First-principles data

At the DFT-PBEsol level, Al2 Ga2 Ge1 Sb2 Te1 [C2] shows a compression modulus of 52 GPa.
At the DFT-PBEsol level, Cu1 Si1 Sr1 [P6$_3$/mmc] shows a V/N of 22.0 Å³ per atom.
At the DFT (LDA) level, Ca1 Sn2 Te3 [P$\bar{3}$m1] shows a V/N of 30.8 Å³ per atom.
At the DFT-HSE06 level, Pd3 S3 Se2 Te1 [Cm] (remark: doubtful: the average over energy may be far from the value at the Fermi level itself, and can even change the other way) shows a DOS within ~0.2 eV of E$_F$ of 0.268 states/eV per atom.
At the DFT-PBEsol level, B3PAsSb [Imm2] shows a compression modulus of 135 GPa.
According to DFT-r2SCAN, HfIr [P4/mmm] has a DOS within ~0.2 eV of E$_F$ of 0.688 states/eV per atom and a Fermi-surface average of v$_F$ of 5.266 10⁵ m/s.
According to rev-vdW-DF2, Ge2 S1 Se3 [Pm] has a DOS within ~0.2 eV of E$_F$ of 0.231 states/eV per atom.
According to DFT-PBEsol, Ag1 Al1 S2 [Pna2$_1$] (under an applied pressure of 4 GPa) (remark: without LO-TO splitting) has a highest optical phonon frequency at Γ of 479 1/cm.
According to DFT-PBEsol, Ga4BNP4 [R3m] has a min. optical phonon freq. at Γ (imag. as negative) of 60.75 1/cm.
According to DFT-HSE06, Hg1 K1 Sb1 [P6$_3$/mmc] has a calculated VBM–CBM gap of 0.00 eV. Experimentally, it has a band gap of 0.2 eV (roughly, an indirect gap, at 10 K, by angle-resolved photoemission, on a single crystal).
At the vdW-DF2 level, Ga3 Ge4 Zn1 [Imm2] shows a DOS within ~0.2 eV of E$_F$ of 0.378 states/eV per atom.
At the DFT-HSE06 level, FePt [P4/nmm] (remark: doubtful: it relaxed to a cell whose proportions differ from the given one's by over 8%) shows a formation energy per atom of -0.38 eV atom⁻¹. Measurements on FePt (P4/mmm) find a formation enthalpy of -46 kJ/mol, or -0.2384 eV/atom (high-temperature direct synthesis calorimetry).
According to MACE-MPA-0 (machine-learned potential), Hg2 Pb1 Se1 Te3 Zn1 [Pmm2] (same cell size and shape as ZnCdHg$_2$SeTe$_3$) (remark: without LO-TO splitting) has a highest optical phonon frequency at Γ of 174 1/cm.
According to RS-DDH, Sn2HfGeN4 [Cm] has a calculated smallest valence-to-conduction band gap at the same k-point of 2.288 eV.
According to DFT-HSE06, CaTiO3 [Imma] (on the lattice of CaSnO3) has a calculated VBM–CBM gap of 3.40 eV. Measurements on unstrained CaTiO3 (Pnma) find a band gap of 3.6 eV (approximate).
According to PET-OMat-S (machine-learned potential), Au4 Mg2 S3 Se5 [P1] has a compression modulus of 51 GPa.
At the TM level, As1 B2 Sb1 [P$\bar{4}$m2] (shear strain of +3% between the [100] and [001] directions) shows a calculated smallest valence-to-conduction band gap at the same k-point of 0.708 eV.
At the DFT-r2SCAN level, Sr2N2Cl [C2/c] (-3% biaxial strain in the (001) plane, other dimensions held) shows a calculated VBM–CBM gap of 0.00 eV.
At the DFT-r2SCAN level, theta-Al$_2$O$_3$ ((001)-plane biaxial strain: -1%) shows a min. optical phonon freq. at Γ (imag. as negative) of 196.9 1/cm, a direction-averaged optical dielectric constant of 2.971 and a directionally averaged long-wavelength refractive index of 1.724. In experiments on unstrained Al2O3 (phase not stated), the electronic permittivity is 3.1 (square of refractive index) and the refractive index is 1.768 (wavelength and polarisation not clearly stated).
According to rMGGAC, Cd3 Mg1 S2 Se1 Te1 [Cm] has a calculated VBM–CBM gap of 2.18 eV.
At the SevenNet-l3i5 (machine-learned potential) level, Cu4 Ge1 Hg2 S8 Si1 [Pm] shows a V/N of 20.1 Å³ per atom.
According to DFT-r2SCAN, AgInBr4 [I-4] (at 3 GPa) has a calculated smallest valence-to-conduction band gap at the same k-point of 2.368 eV.
According to DFT-PBEsol, Au1 Li1 O2 [Cmcm] (remark: doubtful) has a directional harmonic mean hole mass ⟨1/m$_h$*⟩⁻¹ of 1.900 m₀.
According to DFT-PBEsol, Ca1 Mg1 P1 Sb1 Sr1 [Cmc2$_1$] has an electron effective mass m* of 0.29 m₀.
According to DFT (LDA), Cd1 Mg1 O2 [R3m] ((0001)-plane biaxial strain: +3.6%) has a calculated smallest valence-to-conduction band gap at the same k-point of 0.721 eV.
According to HISS, Li1 S1 Se1 Y1 [R3m] has a θ$_D$ from the mean sound velocity of 304.7 K.
According to DFT-HSE06, r-BN [R3m] (+2% uniaxial strain along [11-20], other dimensions held) has a calculated smallest valence-to-conduction band gap at the same k-point of 6.056 eV. In experiments on BN (hexagonal layered, P63/mmc), the smallest direct gap is 6.36 eV (film, 300 K, photocurrent excitation spectroscopy).
At the DFT-PBEsol level, Al6 As1 P5 [P$\bar{4}$m2] shows a polycrystalline transverse sound velocity of 4.147 km s⁻¹ and a θ$_D$ from the mean sound velocity of 499.4 K.
At the DFT-PBEsol level, C3 Cr4 N1 Ti4 [I4mm] shows a DOS within ~0.4 eV of E$_F$ of 0.410 states/eV per atom, a Voigt–Reuss–Hill shear modulus of 157.3 GPa, a Young's modulus (Voigt–Reuss–Hill average) of 392.5 GPa, a highest zone-center phonon frequency of the computed cell of 687.3 1/cm, an energy of mixing ΔE$_{mix}$ (reference states: TiCrN and TiCrC, both in space group P4/nmm) of -6.654 meV/atom and a ν$_H$ of 0.248.
According to DFT-r2SCAN, Cd1 Hg2 Mg1 Te4 [I$\bar{4}$2m] has a V/N of 35.0 Å³ per atom.
At the revTPSS level, Ag1 Pd1 Y2 [P4/mmm] shows a formation energy per atom of -0.56 eV atom⁻¹.
At the DFT-PBEsol level, InAl5As3Sb3 [P3m1] (-0.5% biaxial strain in the (11-20) plane) shows a strain energy of 0.500 meV/atom and a half-trace of the in-plane stress tensor (compression negative) of -0.599 GPa.